DFT results

## BiFe2LaO6 (R32, rhombohedral)
DFT (r2SCAN) results
magnetization M: 0.87 μ_B/atom

## cubic hafnium oxide, at 6 GPa
DFT (r2SCAN) results
cell volume per atom: 10.4 Å³/atom
measured: HfO2 (Fm-3m) at ambient pressure: volume 11.15 Å³/atom (diffraction)

## CrHfN3Zr (Imm2, orthorhombic), at 2 GPa
DFT (PBEsol) results
remark: doubtful
lattice constant a: 3.027 Å
lattice constant b: 3.532 Å
cell length c: 11.88 Å
density ρ: 9.512 g cm⁻³
average nearest-neighbor distance: 1.978 Å
minimum distance from Cr to its nearest neighbors: 1.766 Å

## TaVC2 (P4/mmm)
MACE-MPA-0 (machine-learned potential) results
K0: 332 GPa

## B2NSb (C2/m)
rev-vdW-DF2 results
ΔHf: 0.08 eV per atom

## Fe2O5Si (Cmc21, orthorhombic)
PBE+U results
cell volume per atom: 10.8 Å³/atom

## AlLaRu (Imma, orthorhombic), +0.75% biaxial strain in the (001) plane
DFT (PBE) results
distance from La to its farthest first-shell neighbor: 2.791 Å
out-of-plane strain normal to (001): -0.744 %

## La2ScAlO6 (R-3)
DFT (PBEsol) results
lattice constant a: 5.556 Å
cell length c: 13.36 Å
density ρ: 6.218 g cm⁻³
average nearest-neighbor distance: 2.024 Å
minimum distance from La to its nearest neighbors: 2.398 Å
distance from La to its farthest first-shell neighbor: 2.398 Å

## Co2Ni2Si7Ge (Fmm2)
DFT (PBE) results
lattice constant a: 7.660 Å
lattice constant b: 7.667 Å
cell length c: 10.90 Å
density ρ: 5.234 g cm⁻³
average nearest-neighbor distance: 2.324 Å

## Ba3O9SnTi2 (Cmmm, orthorhombic), +2.4% uniaxial strain along [100], other dimensions held
DFT (PBE) results
theoretical band gap Eg: 2.17 eV

## ordered Pt2Si0.5Ge0.5 (P-6m2, hexagonal)
DFT (PBE) results
remark: doubtful: it includes the strain energy of another functional's geometry
ΔHf: -0.26 eV per atom

## KMnNaSb (P21/m, monoclinic)
DFT (PBE) results
lattice constant a: 6.525 Å
lattice constant b: 5.550 Å
cell length c: 7.211 Å
conventional unit-cell parameter β: 97.10 °

## AlGa3In2N6 (P3m1, trigonal)
DFT (PBEsol) results
K0: 166 GPa

## Cd3Ga2O8Sn (Cm, monoclinic), -1% biaxial strain in the (100) plane
PBE+D3(BJ) results
remark: doubtful
directional harmonic mean hole mass ⟨1/mh*⟩⁻¹: 2.988 m_e

## ordered Ge0.75Sn0.25 (P-3m1, trigonal), -0.8% biaxial strain in the (0001) plane
DFT (PBEsol) results
cell volume per atom: 25.3 Å³/atom

## cubic rubidium zinc fluoride
PET-MAD-S 1.6 (machine-learned potential) results
cell volume per atom: 13.8 Å³/atom
measured: RbZnF3 (P63/mmc): volume 14.50 Å³/atom (diffraction)

## GeHfO8Si2 (Pmmm, orthorhombic)
DFT (PBE) results
directional harmonic mean hole mass ⟨1/mh*⟩⁻¹: 1.766 m_e

## CdPSe3, 2D form, +2% biaxial strain in its plane
DFT (PBEsol) results
average nearest-neighbor distance: 2.332 Å
height difference Δz between the highest and lowest atoms: 3.486 Å

## ordered WS0.75Se1.25 (Cm, monoclinic), -3% uniaxial strain along [010]
PET-OMat-S+D3(BJ) (machine-learned potential) results
E(ε) − E(0): 11.23 meV/atom
σ_uniaxial (tensile > 0): -6.503 GPa

## niobium
LAK results
density of states N(E) averaged over approximately EF ± 0.2 eV: 1.527 states/eV per atom
average Fermi velocity: 5.427 10⁵ m/s
G_Hill: 24.38 GPa
Hill Young's modulus EH: 69.65 GPa
elastic stiffness c11: 221.5 GPa
elastic stiffness c12: 132.4 GPa
measured: shear modulus 37.5 GPa (bcc, polycrystal, 298 K, commercial purity), Young's modulus 104.9 GPa (bcc, polycrystal, 298 K), C11 245.6 GPa (single crystal, 300 K), C12 133.19 GPa (bcc, single crystal)

## NbCr3C4 (C2/m), no spin
DFT (PBE) results
lattice constant a: 9.736 Å
lattice constant b: 2.948 Å
cell length c: 5.239 Å
density ρ: 6.667 g cm⁻³
average nearest-neighbor distance: 1.985 Å

## cubic perovskite neodymium cobaltite (Pm-3m, cubic)
DFT (LDA) results
density of states N(E) averaged over approximately EF ± 0.2 eV: 2.728 states/eV per atom
spin polarization near the Fermi level: 56.57 %
largest local spin magnetic moment μ_spin: 2.991 μ_B

## IrNi3Si4Ti4 (Pm, monoclinic)
MACE-MPA-0 (machine-learned potential) results
remark: without LO-TO splitting
highest phonon wavenumber at q = 0 (without LO–TO splitting): 380 cm⁻¹

## Ga2AlBN4 (P3m1), at 8 GPa
DFT (PBEsol) results
theoretical smallest direct gap: 3.210 eV